DFT results

Formula  Symmetry  System  Theory  Remark  Result  measured
ICl  Cm, monoclinic  neutral Cl vacancy (1-fold site), 32-atom cell, I-rich  MACE-MPA-0+D3(BJ) (machine-learned potential)  -  E_form -0.02 eV  -
In2PSb  C2  (100) surface, 17.5 Å film  DFT (LDA)  -  calculated band gap 0.44 eV  -
Ga4P3Bi  P-43m  -  mBJ  -  calculated band gap 0.76 eV  -
MoIr5  C2/m  (110) surface, 10.4 Å film  r2SCAN+SOC  doubtful: it includes the strain energy of another functional's geometry  surface formation energy 3.29 J/m2  -
WMoRh2Co4  Amm2, orthorhombic  neutral W vacancy, 32-atom cell, from the pure elements  SevenNet-l3i5 (machine-learned potential)  -  E_form 1.89 eV  -
Ca4Bi4O8IBr3  Cm, monoclinic  -  DFT-PBEsol  -  formation enthalpy -2.02 eV/atom  -
Mo2TaNb3Al2C6  Pm, monoclinic  -  PET-MAD-S 1.6 (machine-learned potential)  -  formation enthalpy -0.27 eV/atom  -
Ir2PtCuAl8  P422, tetragonal  neutral Ir vacancy (next to 8 Al and 2 Cu), 24-atom cell  SCAN  -  DOS within ~0.4 eV of EF 0.388 states/eV per atom  -
(0001) FeRh4Si2 surface  R-3m, rhombohedral  6.6 Å film  DFT-HSE06  -  total magnetic moment per atom 0.82 μ_B/atom  -
GeCu2O4  C2/c, monoclinic  B-on-Ge substitution, 1 in 4  r2SCAN+rVV10  doubtful  total magnetic moment per cell 0.108 Bohr magnetons; maximum site-projected spin moment 0.608 Bohr magnetons  -
Ti5Hf2C2N5  P-1  -  DFT-PBEsol  -  DOS within ~0.4 eV of EF 0.319 states/eV per atom  -
MgBeSn2P4  I-4, tetragonal  -  DFT-PBEsol  -  C33 108.8 GPa; C44 46.25 GPa; isotropic Poisson ratio (VRH) 0.281; longitudinal sound speed in the polycrystalline material 5.587 km s⁻¹; transverse wave speed cT in a polycrystalline solid 3.085 km s⁻¹; Debye temperature from elastic wave velocities 365.1 K  -
(010) Cs2Cu2SSe surface  Amm2, orthorhombic  10.7 Å film  HSE12s  -  calculated band gap 2.06 eV  -
Sb2S3  P21/m, monoclinic  isolated sheet, 2 layers  DFT (LDA)  -  electron affinity χ 4.21 eV  -
Ca2Au4Zn3Sn  P-4m2, tetragonal  neutral Zn vacancy (8-fold site), 30-atom cell  DFT-r2SCAN  -  mean outward relaxation of the nearest neighbours around the defect 0.027 Å; greatest distance moved by any host atom 0.114 Å  -
TiNiC  P-62m, hexagonal  Si-on-C substitution (next to 3 Ni and 6 Ti), 1 in 9  r2SCAN+rVV10  -  DOS within ~0.4 eV of EF 0.493 states/eV per atom  -
Nb2WMo6  C2/m  (110) surface, 8.4 Å film  BEEF-vdW  -  vacuum work function 4.18 eV  -
Sc2AsPO6  R3m, rhombohedral  -  DFT-PBEsol  -  orientationally averaged effective hole mass (harmonic average) 4.300 m_e; G_Hill 27.92 GPa; E_Hill 76.03 GPa; C11 182.1 GPa; C12 114.1 GPa; C13 60.27 GPa  -
(001) AgSbS2 surface  P2/c, monoclinic  10.8 Å film  HSEsol  -  calculated band gap 2.04 eV  bulk AgSbS2 (miargyrite, monoclinic, Cc): band gap = 1.72 eV (powder, diffuse reflectance spectroscopy)
Nb2MoAlC2  P3m1  neutral Al vacancy (next to 6 Al, 3 Mo and 3 Nb), 48-atom cell, from the pure elements  r2SCAN+SOC  doubtful: it includes the strain energy of another functional's geometry  E_form 2.18 eV  -
LaYAuSi3  Fmmm, orthorhombic  Cu-on-Au substitution, 1 in 4  DFT-PBEsol  -  DOS within ~0.4 eV of EF 0.350 states/eV per atom  -
La4Ni3CO7  Immm, orthorhombic  far pair  DFT-r2SCAN  -  DOS within ~0.4 eV of EF 0.226 states/eV per atom; spin polarization ratio near the Fermi energy -1.94 %; maximum site-projected spin moment 0.683 Bohr magnetons; pair interaction energy (negative = attractive) 0.875 eV  -
(001) BiInO3 surface  Pnma, orthorhombic  11.2 Å film  DFT-PBEsol  -  calculated Eg (direct) 2.213 eV  -
Pb6S2SeTe3  C2/m, monoclinic  neutral Pb antisite on the S site, 36-atom cell, from the pure elements  DFT-r2SCAN  doubtful  E_form 2.52 eV  -